Computed values

| Crystal | Symmetry | Case | Theory | Remark | Result | expt. |
|---|---|---|---|---|---|---|
| Sc4SiGeTe2 | P2/m | - | r2SCAN-L | - | density of electronic states g(E) within roughly 0.2 eV on either side of the Fermi level 0.147 states/eV per atom | - |
| tetragonal Ti2MoGe2 | P4/mbm | - | PET-OMAD-S (machine-learned potential) | - | compression modulus 162 GPa | - |
| monoclinic CCl3F3Ge | C2/m | - | r2SCAN+D3(BJ) | doubtful | directionally averaged hole effective mass (harmonic mean) 4.574 m_e | - |
| Mg4Ag2Au4InGa | P2/m | - | GGA-PBEsol | - | V/N 17.5 Å³ per atom | - |
| orthorhombic KNp2Se6 | Immm | - | DFT-LDA | - | density of electronic states g(E) within roughly 0.2 eV on either side of the Fermi level 1.900 states/eV per atom; spin polarization near E_F 94.97 %; maximum local spin moment 3.065 μ_B | - |
| monoclinic Ta2WMo6 | C2/m | uniaxial strain ε = -2% along [001] | GGA-PBEsol | - | V/N 15.7 Å³ per atom | - |
| orthorhombic NiPtZn10 | Imm2 | - | PET-OMat-S (machine-learned potential) | without LO-TO splitting | highest Γ-point phonon frequency 220 cm-1 | - |
| tetragonal TaMn2P2 | I4/mmm | - | BLYP | - | V/N 13.3 Å³ per atom | - |
| rhombohedral Zr2Ta3Cr | R-3m | - | r2SCAN meta-GGA | - | formation energy 0.08 eV/atom | - |
| monoclinic ordered In0.75Al0.25P0.75As0.25 | Pm | - | HSE06 hybrid DFT | - | calculated E_gap 1.43 eV | - |
| Fe3Au5 | P2/m | - | HSE06 hybrid DFT | not the ground state | density of electronic states g(E) within roughly 0.4 eV on either side of the Fermi level 0.341 states/eV per atom; maximum local spin moment 3.546 μ_B | - |
| orthorhombic ordered Sc0.25In0.25Al0.5N | Cmmm | - | SCAN+rVV10 | doubtful | directionally averaged hole effective mass (harmonic mean) 0.507 m_e | - |
| tetragonal Ru2CoNiAl4 | P4mm | - | DFT-LDA | - | calculated E_gap 0.00 eV | - |
| monoclinic NiPt | P2/m | uniaxial strain ε = +3% along [001] | HSE06 hybrid DFT | - | density of electronic states g(E) within roughly 0.4 eV on either side of the Fermi level 0.346 states/eV per atom; spin polarization near E_F -21.46 %; maximum local spin moment 1.301 μ_B | unstrained Ni0.5Pt0.5 (alloy, Fm-3m): ordered moment = 0.28 μB (for Ni, magnetic diffuse neutron scattering) |
| orthorhombic Ga3AlNP3 | Amm2 | - | SevenNet-0 (machine-learned potential) | - | arithmetic mean of the Voigt and Reuss shear moduli 30.46 GPa; Young's modulus (Voigt–Reuss–Hill average) 80.84 GPa; Hill-averaged Poisson ratio 0.327; Vickers hardness H_V from an empirical formula 4.599 GPa; longitudinal wave velocity of the polycrystalline aggregate 5.516 km s⁻¹; polycrystalline transverse sound velocity 2.796 km s⁻¹ | - |
| tetragonal WO3 | P4/nmm | - | HSE06@PBE | - | calculated E_gap 2.20 eV | WO3 (phase not stated): band gap = 2.8 eV (orthorhombic) |